Calculated properties

DFT (PBE) predicts that ordered AlTa₀.₅Nb₀.₅O₄ (Cm, monoclinic) (+2.4% (010) biaxial strain, out-of-plane dimension fixed) has a computed electronic band gap of 3.71 eV. HSE06@PBE predicts that SnAl₆ZnN₈ (Pm, monoclinic) (uniaxial [010] strain of -4.5%, laterally clamped) has a computed electronic band gap of 3.56 eV. HSE06 hybrid DFT gives FePS3 (C2/m) (-1.2% biaxial strain in the (001) plane) (remark: not the ground state; doubtful: the step to a band edge, which was taken from another method's bands, may not hold here) a computed electronic band gap of 2.66 eV. DFT (PBE) predicts that NbNO (I41md) (+2% uniaxial strain along [110], other dimensions held) has a computed electronic band gap of 1.13 eV. In experiments on NbNO (P21/c), the optical gap is 2.1 eV (at an unstated temperature, on a film). DFT (PBE) predicts that Ir₅Re₃ (Pmm2, orthorhombic) has a computed electronic band gap of 0.00 eV. GW (G0W0@PBEsol) predicts that 3C-aluminium nitride (+2.25% (111) biaxial strain, out-of-plane dimension fixed) has a computed electronic band gap of 4.56 eV. When unstrained AlN (zincblende, F-43m) is measured, the band gap is 5.4 eV (0 K). DFT (PBE) gives MoHfN₂ (P6̄m2, hexagonal) (at 3 GPa) a computed electronic band gap of 0.00 eV. r2SCAN meta-GGA predicts that ordered Sn₀.₂₅Si₀.₇₅ (P3m1, trigonal) (at 3 GPa) (remark: doubtful: so small a gap may close between the k-points) has a computed electronic band gap of 0.08 eV. r2SCAN+rVV10 predicts that CoVS2Se2 (P-6m2) has a computed electronic band gap of 0.00 eV. HSE06@PBE predicts that ZrGeSi₂O₈ (C2, monoclinic) has a computed electronic band gap of 6.29 eV. DFT-LDA predicts that ordered Sn₀.₅Ge₀.₂₅Si₀.₂₅ (Pmm2, orthorhombic) (+0.5% biaxial strain parallel to (001)) has a computed electronic band gap of 0.00 eV. HSE06 hybrid DFT predicts that Sn₃ZrSe₈ (R3̄m, rhombohedral) (in the ZrSn₃S₈ lattice) has a computed electronic band gap of 0.00 eV.